Mn₂YGeSi, film with its surfaces parallel to the (100) planes, about 8 Å thick, with Re for the outermost Mn by HSE03 => calculated energy gap 0.00 eV
monoclinic NbDyO₄, (0 1 0) face, 10.9 Å film by HSE06 hybrid DFT (remark: doubtful: the k-points may have missed a band edge, or a crossing of bands) => calculated energy gap 4.96 eV; vs lab value: bulk NbDyO4 (monoclinic fergusonite, C2/c): band gap 4.93 eV (powder, UV-vis diffuse reflectance)
Ga₃Nb₄Ta (I4/mcm), (1 0 1) face, 11.3 Å film by HSE06 hybrid DFT => calculated energy gap 0.00 eV
RuCo6Rh2 (Immm) by GGA-PBEsol => calculated energy gap 0.00 eV
ScLa₄, film with its surfaces parallel to the (110) planes, about 8 Å thick ({100} on the underlying cubic axes), with Y for the outermost La by HISS => calculated energy gap 0.00 eV
MoZrHf (I4mm), (1 0 0) face, 6.7 Å film by HSE06 hybrid DFT => calculated energy gap 0.00 eV
In₃AsS₂ (Immm), (0 1 0) face, 11.1 Å film by GGA-PBEsol => calculated energy gap 0.00 eV
MoWZn₂N₄ (P6̄m2), (112̄0) face, 5.8 Å film by HSE06 hybrid DFT (remark: doubtful: the run may have ended in a false, metastable or unconverged electronic or spin state) => calculated energy gap 0.00 eV
RuI₃ (R3̄), two-dimensional structure, 1 layer by TM => calculated energy gap 0.00 eV
14H-PbI₂, two-dimensional structure, 3 layers by rVV10 => calculated energy gap 2.14 eV; vs lab value: PbI2 (R-3m): band gap 2.8 eV (film, 2 layers, scanning tunnelling spectroscopy)
ZnY₃N (Cmcm) by HSE06 hybrid DFT => calculated energy gap 0.00 eV
BiAg₅Te₆ (C2/m), (0 1 0) face, 6.2 Å film by HSE06 hybrid DFT => calculated energy gap 0.00 eV